Simulation summary

Compound, Space group, Case, Theory, Remark, Result, measured
TiCo2Al5, I4/mmm, "ruthenium atom occupying a cobalt lattice site (Ru_{Co}), 1 in 8", DFT (LDA), doubtful: it includes the strain energy of another functional's geometry, substitution energy 0.28 eV, -
W2P3, C2/m, "neutral missing phosphorus atom (v_{P}) (site 1 of 3), 30-atom cell, W-rich", DFT-r2SCAN, -, formation energy 2.71 eV, -
G-phase Ti6Co7Al16, -, "scandium atom occupying a titanium lattice site (Sc_{Ti}), 1 in 6", PET-OMat-S (machine-learned potential), -, substitution energy -0.14 eV, -
BeZnTeS, Cm, -, DFT-r2SCAN, doubtful, directionally averaged hole effective mass (harmonic mean) 0.339 m0, -
CuCdGaS3, Cm, "(010) surface, 3.8 Å film", DFT-r2SCAN, -, surface formation energy 0.37 J m-2, -
Co2PdNi5, R3m, "(11-20) surface, 3.8 Å film", DFT-r2SCAN, -, net magnetization 1.10 Bohr magnetons per atom, -
Ca2Pd4Ga3Sb, P-4m2, "neutral missing palladium atom (v_{Pd}) (site 2 of 3), 30-atom cell, from the pure elements", DFT-r2SCAN, -, formation energy 1.35 eV, -
NbMo4(100), I4/m, 10.6 Å film, DFT-r2SCAN, -, average nearest-neighbor distance 2.657 angstrom; distance between the top and bottom atomic planes of the slab 9.450 angstrom; minimum nearest-neighbour distance 2.547 angstrom, -
Ni2SiO4, Fd-3m, -, r2SCAN0, -, calculated band gap 6.38 eV, -
TiPdCuIn, F-43m, "neutral titanium antisite on the copper site (Ti_{Cu}), 32-atom cell", DFT-r2SCAN, -, DOS near EF (about ±0.4 eV) 0.544 states/eV per atom, -
HfPtPdCu(100), I-4m2, 4.0 Å film, r2SCAN+SOC, -, vacuum work function 4.49 eV, -
PdAu5InSb, Amm2, -, DFT-PBEsol, -, DOS near EF (about ±0.4 eV) 0.327 states/eV per atom; isotropic shear modulus μ (Hill approximation) 19.68 GPa; VRH-averaged elastic modulus E 56.40 GPa; largest normal-mode wavenumber at the simulation cell's Brillouin-zone center 148.0 cm-1; ΔH_mix relative to Pd6InSb (P-6m2) and Au6InSb (P-6m2) -13.73 meV/atom; Hill-averaged Poisson ratio 0.433, -
Pd2NiSn4, R-3m, "(11-20) surface, 10.5 Å film", DFT (LDA), -, vacuum work function 4.57 eV, -
CoZnSn, Ama2, "(100) surface, 10.3 Å film", DFT (LDA), doubtful: it includes the strain energy of another functional's geometry, surface formation energy 1.35 J m-2, -
Hf10Ga6N, P-31m, "(11-20) surface, 7.9 Å film", DFT-r2SCAN, -, surface formation energy 2.15 J m-2, -
SrLaGa2, P-1, "neutral strontium self-interstitial (Sr_{i}), 32-atom cell", vdW-DF-cx, -, DOS near EF (about ±0.4 eV) 0.766 states/eV per atom, -
Sr8PtBi5, I-4, "neutral platinum self-interstitial (Pt_{i}), 28-atom cell", DFT-PBEsol, -, DOS near EF (about ±0.4 eV) 0.301 states/eV per atom, -
Mg2ZrPt9, P4/mmm, -, TM, -, DOS near EF (about ±0.4 eV) 0.687 states/eV per atom, -
Li5NbO5, C2/c, "neutral missing lithium atom (v_{Li}) (site 1 of 3), 44-atom cell", LC-ωPBE, "doubtful: the run may have ended in a false, metastable or unconverged electronic or spin state", calculated largest spacing between adjacent energy levels near the Fermi level 5.403 eV; calculated ε(lowest unoccupied) − ε(highest occupied) 0.000 eV; maximum spin magnetic moment on a single atom 0.277 μ_B, -
Ba2UMnS4O2, I4/mmm, -, DFT-HSE06, doubtful: it includes the strain energy of another functional's geometry, ΔH_mix relative to Ba2UMnO6 (Fm-3m) and Ba2UMnS6 (Fm-3m) -113.7 meV/atom, -
AgHS, Aem2, "sheet, 2 layers", HSE06+D3, -, E_vac − E_CBM 2.69 eV, -
LiBi(110), P4/mmm, 11.8 Å film, optB86b-vdW, -, calculated band gap 0.00 eV, "bulk LiBi (P4/mmm): band gap 0 eV (a metal, no gap)"
LaNiGa3, I-4m2, -, TM, -, DOS near EF (about ±0.2 eV) 0.510 states/eV per atom, -
Ta2W3Mo4(11-20), P-3m1, 4.5 Å film, SG4, -, vacuum work function 4.42 eV, -